PbPdLa in P63mc by rev-vdW-DF2 -> calculated energy gap 0.00 eV
NbRhIr2 in P4/mmm by SevenNet-l3i5 (machine-learned potential) -> lowest zone-center optical phonon frequency (negative if imaginary) 84.31 1/cm
Sn2AlAg3Sr6 in C2 by PBEsol -> V/N 31.8 Å³/atom
Hg2Cd5S6Se in Imm2, +2% uniaxial strain parallel to [100] by PBEsol -> V/N 25.5 Å³/atom
Ru3Ir5 in P4/mmm by r2SCAN (remark: without LO-TO splitting) -> highest optical phonon frequency at Γ 240 1/cm
AlInCu2Pt2Ti2 in P-4m2 by rVV10 -> V/N 15.7 Å³/atom
AcCuOTe in P4/nmm, +2% biaxial strain in the (001) plane, other dimensions held by r2SCAN -> low-frequency dielectric constant 19.5
Al5Ag in Pmmm by HSEsol -> V/N 16.3 Å³/atom
NaO2Cl in C2/c by r2SCAN -> lattice constant a 6.516 Å, lattice constant b 6.385 Å, lattice constant c 6.431 Å, ρ 2.550 g/cm3, nearest-neighbor distance averaged over all atoms 1.778 Å, conventional unit-cell parameter β 118.3 ° [lab value: b = 6.442 Å (diffraction, on the paper's own axes), density 2.5 g/cm³]
Ni6TiSi4 in P-6m2 by PET-OMat-S (machine-learned potential) (remark: without LO-TO splitting) -> highest optical phonon frequency at Γ 442 1/cm
Pd3W in I4/mmm, at 10 GPa by LDA -> calculated energy gap 0.00 eV
MgZnS2 in P3m1, +2% uniaxial strain along [1-100] by PBEsol -> V/N 21.0 Å³/atom